Computed values

With PET-OMat-S (machine-learned potential), we obtain for monoclinic Sn<sub>3</sub>S<sub>2</sub>BrCl (space group Cm) a minimum optical phonon frequency ω<sub>min</sub> at the Γ point (imaginary modes negative) of 24.34 cm-1.

Calculations on Cs3AgTe (space group P63/m) (-0.5% uniaxial strain along [0001]) with SevenNet-0 (machine-learned potential) yield a minimum optical phonon frequency ω<sub>min</sub> at the Γ point (imaginary modes negative) of 17.22 cm-1.

Calculations on trigonal Hf<sub>3</sub>Fe<sub>2</sub>MnSb<sub>6</sub> (space group P-31m) with PBEsol+SOC yield a DOS within ~0.4 eV of E<sub>F</sub> of 0.705 states/eV per atom.

With PBEsol0, we obtain for tetragonal SnGa<sub>2</sub>ZnN<sub>4</sub> (space group I-42m) (cell parameters taken from ZnGa<sub>2</sub>GeN<sub>4</sub>) a theoretical energy gap of 3.02 eV.

Calculations on monoclinic TaLuSe<sub>4</sub> (space group P2/c) with HSE06 (remark: without LO-TO splitting) yield a highest phonon wavenumber at q = 0 (without LO–TO splitting) of 272 cm-1.

With PBEsol, we obtain for Cd3Hg3Se2S4 (space group Cm) a minimum optical phonon frequency ω<sub>min</sub> at the Γ point (imaginary modes negative) of 25.76 cm-1.

In experiments on GaN (P63mc), the volume is 11.52 Å³/atom (diffraction). Calculations on rock-salt GaN (space group Fm-3m) with PET-OMat-S (machine-learned potential) yield an atomic volume of 9.8 Å^3/atom.

With TM, we obtain for cubic AlB<sub>3</sub>N<sub>4</sub> (space group P-43m) an atomic volume of 7.0 Å^3/atom.

Calculations on rhombohedral WNa<sub>3</sub>O<sub>3</sub>F<sub>3</sub> (space group R3) (uniaxially strained by +2.4% along [0001], zero transverse strain) with DD-PBE0 yield a theoretical energy gap of 8.59 eV.

Calculations on rhombohedral SnVO<sub>2</sub> (space group R-3m) with PBEsol yield an atomic volume of 13.3 Å^3/atom.

As measured, CuC2NH2Br (P-1) has a volume of 13.89 Å³/atom (120 K, diffraction). Calculations on triclinic CuC<sub>2</sub>NH<sub>2</sub>Br (space group P-1) with HSE06+D3(BJ) yield an atomic volume of 13.4 Å^3/atom.

With r2SCAN+SOC, we obtain for orthorhombic ZnCuCa (space group Imma) a DOS within ~0.2 eV of E<sub>F</sub> of 0.555 states/eV per atom.